LDA predicts that Hf4TiB5 (space group Immm) (on the lattice of Hf4TiC5) has an electronic density of states near the Fermi level (within about 0.2 eV) of 0.498 states/eV per atom. SCAN gives CsTi2P2 (space group I4/mmm) an electronic density of states near the Fermi level (within about 0.2 eV) of 0.550 states/eV per atom. LDA predicts that δ-AuSn has an electronic density of states near the Fermi level (within about 0.2 eV) of 0.319 states/eV per atom and an avg. Fermi velocity vF of 11.58 10⁵ m/s. AM05 predicts that TaNbB2 (space group Amm2) (+2.25% shear strain between [001] and [100]) has an electronic density of states near the Fermi level (within about 0.2 eV) of 0.221 states/eV per atom and an avg. Fermi velocity vF of 6.138 10⁵ m/s. MS2 predicts that Si₄TiV (space group F222) ((100)-plane biaxial strain: -3.6%) has an electronic density of states near the Fermi level (within about 0.2 eV) of 0.267 states/eV per atom. r2SCAN gives AlZr (space group P4/mmm) (under uniaxial strain of -0.8% in the [001] direction) an electronic density of states near the Fermi level (within about 0.2 eV) of 0.682 states/eV per atom, an avg. Fermi velocity vF of 5.236 10⁵ m/s, a strain-induced change in total energy of 0.324 meV per atom and an axial stress under uniaxial loading (tensile positive) of -0.868 GPa. PBEsol predicts that InAu2Sb2 (space group I4/mmm) has an electronic density of states near the Fermi level (within about 0.2 eV) of 0.362 states/eV per atom. SCAN predicts that Cl₆PRbSn₂ (space group P4/mmm) ((100)-plane biaxial strain: -2.4%) has an electronic density of states near the Fermi level (within about 0.2 eV) of 1.389 states/eV per atom. LDA predicts that ordered Hf₀.₅Ti₀.₅Ge (space group Pmma) ((001)-plane biaxial strain: -0.75%) has an electronic density of states near the Fermi level (within about 0.2 eV) of 0.427 states/eV per atom, a strain-induced change in total energy of 1.561 meV per atom and a mean in-plane stress σ∥ (positive = tensile) of -2.192 GPa. r2SCAN gives AlCZr₂ (space group P6₃/mmc) (constrained to the Ti₂AlC lattice) an electronic density of states near the Fermi level (within about 0.2 eV) of 0.560 states/eV per atom. PBE gives AlB2-type B₂Ti an electronic density of states near the Fermi level (within about 0.2 eV) of 0.130 states/eV per atom, an orientationally averaged unscreened plasma frequency of 3.632 eV, a ħω_p,ab of 3.728 eV, a c-axis unscreened plasma energy of 3.432 eV, a direction-averaged ρλ of 22.51 10⁻¹⁶ Ω m² and a resistivity–mean free path product in the basal plane of 20.78 10⁻¹⁶ Ω m². PBE+D3(BJ) gives AsFTl₄ (space group R-3m) (remark: doubtful) an electronic density of states near the Fermi level (within about 0.2 eV) of 0.342 states/eV per atom. PBEsol gives beta-tin Ge an electronic density of states near the Fermi level (within about 0.2 eV) of 0.390 states/eV per atom, an avg. Fermi velocity vF of 13.68 10⁵ m/s, a VRH shear modulus G of 40.94 GPa, an E_Hill of 104.7 GPa, a total energy with respect to the Cmcm structure of 73.69 meV per atom and a Hill-averaged Poisson ratio of 0.279. Experimentally, Ge (Fd-3m) has a Young's modulus of 130 GPa and a Poisson's ratio of 0.207 (isotropic average of measured elastic constants). Experimentally, Ge (cubic, Fd-3m) has a shear modulus of 53.82 GPa (298 K). rev-vdW-DF2 gives C₃Ta₂V (space group Immm) ((100)-plane biaxial strain: +0.75%) an electronic density of states near the Fermi level (within about 0.2 eV) of 0.417 states/eV per atom. r2SCAN+rVV10 gives Ta2Ti3CN4 (space group Cm) an electronic density of states near the Fermi level (within about 0.2 eV) of 0.504 states/eV per atom. r2SCAN predicts that beta-Ni₂P₂Th ((100)-plane biaxial strain: +1.5%) has an electronic density of states near the Fermi level (within about 0.2 eV) of 0.416 states/eV per atom, a strain-induced change in total energy of 5.031 meV per atom and a mean in-plane stress σ∥ (positive = tensile) of 3.519 GPa. optB88-vdW gives AgNSe₂ (space group Imm2) an electronic density of states near the Fermi level (within about 0.2 eV) of 0.474 states/eV per atom and an avg. Fermi velocity vF of 4.679 10⁵ m/s. LDA gives In₃La (space group Pm-3m) an electronic density of states near the Fermi level (within about 0.2 eV) of 0.523 states/eV per atom. optB88-vdW predicts that IrSi₂ (space group Fm-3m) (under uniaxial strain of -1.2% in the [001] direction) has an electronic density of states near the Fermi level (within about 0.2 eV) of 0.371 states/eV per atom, an avg. Fermi velocity vF of 7.386 10⁵ m/s, a strain-induced change in total energy of 0.152 meV per atom and an axial stress under uniaxial loading (tensile positive) of -0.325 GPa. PBEsol gives NTi₂ (space group P-3m1) (constrained to the Ti₂O lattice) an electronic density of states near the Fermi level (within about 0.2 eV) of 1.060 states/eV per atom, an avg. Fermi velocity vF of 2.130 10⁵ m/s, an orientationally averaged unscreened plasma frequency of 3.997 eV, a ħω_p,ab of 3.850 eV, a c-axis unscreened plasma energy of 4.275 eV and a direction-averaged ρλ of 7.621 10⁻¹⁶ Ω m². PBEsol+D3(BJ) predicts that CdSb₂Zn₂ (space group P-3m1) has an electronic density of states near the Fermi level (within about 0.2 eV) of 0.260 states/eV per atom. PBE gives NbSSe (space group R3m) an electronic density of states near the Fermi level (within about 0.2 eV) of 0.854 states/eV per atom and an avg. Fermi velocity vF of 2.471 10⁵ m/s. PBE predicts that AuCoZr₄ (space group I422) (+3.6% shear deformation between [100] and [001]) has an electronic density of states near the Fermi level (within about 0.2 eV) of 1.276 states/eV per atom, a strain-induced change in total energy of 1.875 meV per atom and a τ_shear of 0.852 GPa. AM05 predicts that ordered TiSi₀.₅Ge₀.₅ (space group C2/m) has an electronic density of states near the Fermi level (within about 0.2 eV) of 0.589 states/eV per atom and an avg. Fermi velocity vF of 3.763 10⁵ m/s.